Simulation summary

Experiment gives GeTe (R3m) a highest zone-centre phonon of 127 cm⁻¹ (rhombohedral ferroelectric, Raman scattering). Within PET-MAD-S 1.6 (machine-learned potential), alpha-GeTe (R3m) (remark: without LO-TO splitting) is found to have a highest-frequency Γ mode without LO–TO splitting of 147 cm^-1.